Computed values

Nb₃Si₃C₅ (Cm) by PET-OMat-S (machine-learned potential) => shear modulus (Hill average) 126.7 GPa, Young's modulus (Hill average) 316.4 GPa
NiCuIn (P3m1) by SevenNet-0 (machine-learned potential) => shear modulus (Hill average) 17.08 GPa, Young's modulus (Hill average) 48.95 GPa, elastic constant C11 125.4 GPa, elastic constant C12 116.7 GPa, elastic constant C13 112.7 GPa, elastic constant C33 175.5 GPa
Ti₄C₃N (Pm3̄m) by PET-OMat-S (machine-learned potential) => shear modulus (Hill average) 177.5 GPa, Young's modulus (Hill average) 430.8 GPa, elastic constant C11 508.8 GPa, elastic constant C12 121.9 GPa, elastic constant C44 167.6 GPa
Cd₄S₂SeTe (P3m1) by Stillinger-Weber (force field) => shear modulus (Hill average) 30.33 GPa, Young's modulus (Hill average) 76.42 GPa, elastic constant C11 92.90 GPa, elastic constant C12 33.18 GPa, elastic constant C13 30.76 GPa, elastic constant C33 102.7 GPa
MgZn5S6 (R3) by MACE-MPA-0 (machine-learned potential) => shear modulus (Hill average) 28.42 GPa, Young's modulus (Hill average) 74.58 GPa, elastic constant C11 107.0 GPa, elastic constant C12 52.88 GPa, elastic constant C13 39.55 GPa, elastic constant C33 118.0 GPa
Mg4SSe2Te (P3m1) by MACE-MPA-0 (machine-learned potential) => shear modulus (Hill average) 15.76 GPa, Young's modulus (Hill average) 42.42 GPa, elastic constant C11 69.19 GPa, elastic constant C12 38.25 GPa, elastic constant C13 32.06 GPa, elastic constant C33 69.14 GPa
InGaS₂ (R3m) by SevenNet-l3i5+D3(BJ) (machine-learned potential) => shear modulus (Hill average) 10.19 GPa, Young's modulus (Hill average) 27.49 GPa, elastic constant C11 79.05 GPa, elastic constant C12 37.26 GPa, elastic constant C13 11.19 GPa, elastic constant C33 33.40 GPa
SC16 gallium(III) arsenide by PBE => shear modulus (Hill average) 39.37 GPa, Young's modulus (Hill average) 96.73 GPa, elastic constant C11 109.9 GPa, elastic constant C12 34.16 GPa, elastic constant C44 40.41 GPa, Poisson's ratio (Hill average) 0.229 [experiment: GaAs (F-43m): shear modulus = 46.6 GPa, Young's modulus = 119 GPa (single crystal); GaAs (sphalerite, F-43m): Poisson's ratio = 0.29]
rock-salt RbH (Fm-3m) by MACE-MPA-0 (machine-learned potential) => shear modulus (Hill average) 9.83 GPa, Young's modulus (Hill average) 24.70 GPa, elastic constant C11 33.25 GPa, elastic constant C12 8.72 GPa, elastic constant C44 8.47 GPa
Sn2GeSiO8 (I-4) by SevenNet-l3i5+D3(BJ) (machine-learned potential) => shear modulus (Hill average) 49.90 GPa, Young's modulus (Hill average) 136.9 GPa, elastic constant C11 329.4 GPa, elastic constant C12 185.1 GPa, elastic constant C13 118.2 GPa, elastic constant C33 196.6 GPa
hexagonal diamond (carbon) by AM05 => shear modulus (Hill average) 528.6 GPa, Young's modulus (Hill average) 1140 GPa, elastic constant C11 1208 GPa, elastic constant C12 110.7 GPa, elastic constant C13 20.24 GPa [experiment: C (diamond, Fd-3m): shear modulus = 535 GPa (Voigt-Reuss-Hill average), Young's modulus = 1000 GPa]
ScGa₂AlO₆ (Cm) by MACE-MPA-0 (machine-learned potential) => shear modulus (Hill average) 35.67 GPa, Young's modulus (Hill average) 98.42 GPa, Poisson's ratio (Hill average) 0.379, longitudinal speed of sound in a polycrystal 6.207 km/s, transverse speed of sound in a polycrystal 2.736 km/s, elastic Debye temperature 417.1 K
niobium arsenide (I4₁md) by LDA => shear modulus (Hill average) 95.05 GPa, Young's modulus (Hill average) 243.6 GPa, elastic constant C11 304.3 GPa, elastic constant C12 164.6 GPa, elastic constant C13 124.2 GPa, elastic constant C33 252.7 GPa
Ba₄As₂O (I4/mmm), keeping the Ba₄Sb₂O lattice by PET-OMat-S+D3(BJ) (machine-learned potential) => shear modulus (Hill average) 18.83 GPa, Young's modulus (Hill average) 45.81 GPa, elastic constant C11 64.52 GPa, elastic constant C12 11.14 GPa, elastic constant C13 12.30 GPa, elastic constant C33 44.84 GPa
wurtzite beryllium selenide by PBEsol+D3 => shear modulus (Hill average) 52.95 GPa, Young's modulus (Hill average) 130.8 GPa, energy relative to the zinc blende structure 3.78 meV/atom, Poisson's ratio (Hill average) 0.235, longitudinal speed of sound in a polycrystal 5.905 km/s
Cd₄Rh₂HgSi (R3m) by PET-OMAD-S (machine-learned potential) => shear modulus (Hill average) 14.51 GPa, Young's modulus (Hill average) 40.81 GPa, elastic constant C11 123.7 GPa, elastic constant C12 89.43 GPa, elastic constant C13 57.02 GPa, elastic constant C33 66.43 GPa
HfTa3O8 (Cmmm) by MACE-MPA-0 (machine-learned potential) => shear modulus (Hill average) 74.27 GPa, Young's modulus (Hill average) 205.7 GPa
Cs₂TaNbO₆ (P4/mmm) by PBEsol => shear modulus (Hill average) 123.5 GPa, Young's modulus (Hill average) 303.6 GPa, elastic constant C11 369.6 GPa, elastic constant C12 96.07 GPa, elastic constant C13 95.91 GPa
Ga₄Te₂SeS (Cm) by PET-OMAD-S+D3(BJ) (machine-learned potential) => shear modulus (Hill average) 21.52 GPa, Young's modulus (Hill average) 53.81 GPa, Poisson's ratio (Hill average) 0.251, longitudinal speed of sound in a polycrystal 3.459 km/s, transverse speed of sound in a polycrystal 1.996 km/s, elastic Debye temperature 226.2 K
ErNb (P6̄m2) by PET-OMat-S (machine-learned potential) => shear modulus (Hill average) 28.46 GPa, Young's modulus (Hill average) 76.54 GPa, elastic constant C11 109.3 GPa, elastic constant C12 63.17 GPa, elastic constant C13 59.75 GPa, elastic constant C33 167.4 GPa
yttrium pyrosilicate (P2₁/m) by MACE-MPA-0 (machine-learned potential) => shear modulus (Hill average) 57.90 GPa, Young's modulus (Hill average) 146.6 GPa, Poisson's ratio (Hill average) 0.266, longitudinal speed of sound in a polycrystal 6.814 km/s, transverse speed of sound in a polycrystal 3.846 km/s, elastic Debye temperature 537.0 K [experiment: Y2Si2O7 (C2/m): shear modulus = 65 GPa, Young's modulus = 170 GPa, Poisson's ratio = 0.32]
CdMn₅Te₆ (C2/m) by MACE-MPA-0 (machine-learned potential) (remark: doubtful: it relaxed to a cell whose proportions differ from the given one's by over 8%) => shear modulus (Hill average) 15.08 GPa, Young's modulus (Hill average) 40.46 GPa
PtNi₃GeSi₃ (Pm) by PET-OMat-S (machine-learned potential) => shear modulus (Hill average) 59.35 GPa, Young's modulus (Hill average) 158.1 GPa
Mg3ZnO4 (P4/mmm) by rigid-ion Morse (force field) => shear modulus (Hill average) 103.5 GPa, Young's modulus (Hill average) 258.8 GPa, energy relative to the R-3m structure 1.00 meV/atom, Poisson's ratio (Hill average) 0.251, longitudinal speed of sound in a polycrystal 8.347 km/s, transverse speed of sound in a polycrystal 4.816 km/s